Computed values

Crystal & Symmetry & Case & Functional & Remark & Volume [Å³ per atom] & measured \\
\hline
trigonal Hf1 Ni1 & No. 157 & - & mBEEF & - & 15.4 & - \\
trigonal Hf1 Sn1 Te4 & No. 164 & - & r2SCAN+D3(BJ) & - & 31.9 & - \\
AlNbO4 & P21212 & -1% biaxial strain in the (100) plane & PBEsol & - & 10.0 & - \\
CsGeF3 & R3c & - & PBEsol & - & 20.9 & - \\
orthorhombic Ag1 La1 Si1 Zn2 & No. 44 & - & r²SCAN & - & 19.6 & - \\
tetragonal Ag1 Cu1 P1 S4 & No. 82 & - & MACE-MPA-0 (machine-learned potential) & - & 22.1 & - \\
Ti3InN & Pm-3m & -1.6% uniaxial strain along [001] & MS-PBEl & - & 14.8 & - \\
monoclinic Au4 Pd3 Sc2 & No. 12 & - & r²SCAN & - & 16.9 & - \\
tetragonal Sn3 Te1 & No. 123 & - & r2SCAN+rVV10 & - & 29.6 & - \\
rhombohedral LiH$_3$N$_3$C$_3$Se$_3$Cl & No. 160 & - & PET-OMat-S+D3(BJ) (machine-learned potential) & - & 17.5 & - \\
monoclinic Ge1 O8 Si2 Zr1 & No. 8 & - & r²SCAN & - & 10.4 & - \\
cubic Co1 F6 Rb2 & No. 225 & - & PBEsol & doubtful & 16.6 & volume 16.82 Å³/atom (diffraction) \\
monoclinic Cr1 Na2 Sc1 Se4 & No. 10 & spins parallel & PBEsol & - & 21.3 & - \\
LaPd4Al3 & R-3m & - & r²SCAN & - & 17.7 & - \\
orthorhombic Ag1 Cu1 Pd7 Sn3 & No. 44 & - & r²SCAN & - & 16.1 & - \\
In4GeSb2Te & I-42m & - & SG4 & - & 33.4 & - \\
tetragonal Cr2 Ge2 Sc1 & No. 139 & -1.5% biaxial strain in the (001) plane & SOGGA & - & 15.2 & - \\
Mo3Pt5 & Pmm2 & - & EAM (force field) & - & 15.4 & - \\
orthorhombic Co1 Pd3 Pt1 Ru5 & No. 25 & - & r²SCAN & doubtful & 13.9 & - \\
hexagonal Al3 Pt1 & No. 194 & - & SevenNet-l3i5 (machine-learned potential) & - & 16.1 & - \\
tetragonal Au4 Ti1 & No. 87 & - & PBEsol & - & 16.5 & - \\
cubic Ni1 Ta7 & No. 229 & +1.5% biaxial strain in the (110) plane & PBEsol & - & 17.0 & - \\
L12 CoPt$_3$ & - & -1% uniaxial strain along [001] & MEAM (force field) & - & 14.3 & unstrained CoPt3 (Pm-3m): volume 14.06 Å³/atom (diffraction) \\
hexagonal Ag1 Ba2 Cu1 Sb2 & No. 187 & -1% uniaxial strain along [11-20] & PET-MAD-S 1.6 (machine-learned potential) & - & 30.5 & - \\